Crystal	Symmetry	System	Method	Remark	Result	measured
chalcopyrite AlCuSe2	-	-	DFT (LDA)	doubtful: it includes the strain energy of another functional's geometry	enthalpy of formation -0.60 eV/atom	-
HfSiO4	F-43m	-	mBJ	-	calculated band gap 7.81 eV	HfSiO4 (amorphous): band gap 6.0 eV
CsSnClBr2	P4/mmm	-	DFT-PBEsol	-	calculated band gap 0.39 eV	CsSnClBr2 (alloy, Pm-3m): band gap 2.1 eV (diffuse reflectance)
InTe	-	ultrathin sheet, two layers, turned 180°, Te over a hollow	LDA (VWN)	-	calculated band gap 0.80 eV	-
PtO2	-	ultrathin sheet, two layers, parallel, O over a deeper O	HSE06@PBE	-	calculated band gap 3.00 eV	-
Zn3SSeTe	Cm	-	DFT-PBE	-	enthalpy of formation -0.63 eV/atom	-
Pd2Ni2SiGe3	Pm	1 + 1 superlattice	DFT-r2SCAN	-	ρ 8.300 g/cm³; mean nearest-neighbour (NN) spacing 2.370 angstrom; lattice constant a 5.530 angstrom; unit cell dimension b 3.473 angstrom; lattice parameter c 6.002 angstrom; angle between the a and c axes of the conventional cell 90.28 deg	-
Hf2NbWO8	P1	1 + 1 superlattice	MACE-MPA-0 (machine-learned potential)	-	volume 11.7 Å3/atom	-
SrBaO4	Pmmn	2 + 2 superlattice	DFT-PBE	-	volume 15.7 Å3/atom	-
chalcopyrite InAgTe2	-	-	DFT (LDA)	-	volume 31.6 Å3/atom	volume 33.02 Å³/atom (diffraction)
MgSiO3	C2/m	-	SevenNet-l3i5 (machine-learned potential)	-	enthalpy of formation -2.57 eV/atom	MgSiO3 (phase not stated): formation enthalpy -370.2 kcal/mol (298 K)
MoTe2	-	ultrathin sheet	DFT (LDA)	-	enthalpy of formation -0.26 eV/atom	-
NbHfO4	P2_1	-	DFT-PBE	-	enthalpy of formation -3.00 eV/atom	-
Be2IBr3	Cm	-	r2SCAN+D3(BJ)	-	ρ 3.683 g/cm³; mean nearest-neighbour (NN) spacing 2.228 angstrom; lattice constant a 12.11 angstrom; unit cell dimension b 5.640 angstrom; lattice parameter c 5.687 angstrom; angle between the a and c axes of the conventional cell 116.8 deg	-
PdBrCl	R-3m	4 + 4 superlattice	rev-vdW-DF2	doubtful	density of electronic states g(E) within roughly 0.4 eV on either side of the Fermi level 1.435 states/eV per atom	-
SnSi	R-3m	-	DFT-PBEsol	doubtful: it includes the strain energy of another functional's geometry	enthalpy of formation 0.22 eV/atom	-
VTi2ZrSi4	Pmmm	-	PET-OMAD-S (machine-learned potential)	-	enthalpy of formation -0.52 eV/atom	-
CuAu-ordered Ga2PAs	-	-	HSE06@PBE	-	calculated band gap 1.89 eV	Ga2PAs (alloy, F-43m): band gap 2.0 eV (300 K)
Fe2NiB3	Cmcm	-	MACE-MPA-0 (machine-learned potential)	-	volume 7.8 Å3/atom	-
bcc V	-	-	DFT-r2SCAN	-	volume 13.5 Å3/atom	volume 13.94 Å³/atom (diffraction)
WTaSe4	P-6m2	-	PBE+D3(BJ)	-	enthalpy of formation -0.68 eV/atom	-
Mg2PbHgSe4	P3m1	3 + 3 superlattice	PET-OMAD-S (machine-learned potential)	-	enthalpy of formation -0.70 eV/atom	-
GeSb2S4	-	ultrathin sheet, two layers, parallel, S over Sb	DFT (LDA)	-	density of electronic states g(E) within roughly 0.2 eV on either side of the Fermi level 0.121 states/eV per atom	-
InGaS2	-	sheet, two layers, parallel, S over a hollow	DFT-HSE06	doubtful	CBM depth below vacuum 3.86 eV	-
In2S3	-	ultrathin sheet	PBE+D3	-	ionisation energy 6.87 eV	-
BiLa4SbO4	P4/nmm	2 + 2 superlattice	DFT-r2SCAN	-	enthalpy of formation -2.99 eV/atom	-
BAlSbAs	Pc	2 + 2 superlattice	PET-OMat-S (machine-learned potential)	-	Hill shear modulus 44.30 GPa; E_VRH 109.3 GPa	-
TaSe2	-	ultrathin sheet, two layers, turned 180°, Se over Se	DFT (LDA)	-	WF 5.67 eV	-
NiCoAsP	P3m1	3 + 3 superlattice	DFT-r2SCAN	-	volume 12.9 Å3/atom	-
rhombohedral AlBiO3	-	-	SevenNet-0 (machine-learned potential)	-	enthalpy of formation -2.12 eV/atom	-
WNbS2Te2	P3m1	-	r2SCAN+rVV10	doubtful: it includes the strain energy of another functional's geometry	enthalpy of formation -0.63 eV/atom	-
ReTiS2TeSe	P3m1	2 + 2 superlattice	rev-vdW-DF2	-	ρ 6.764 g/cm³; mean nearest-neighbour (NN) spacing 2.493 angstrom; lattice constant a 3.385 angstrom; lattice parameter c 24.98 angstrom; average distance between Te and its 3 nearest neighbours 2.763 angstrom; average distance between Se and its 3 nearest neighbours 2.556 angstrom	-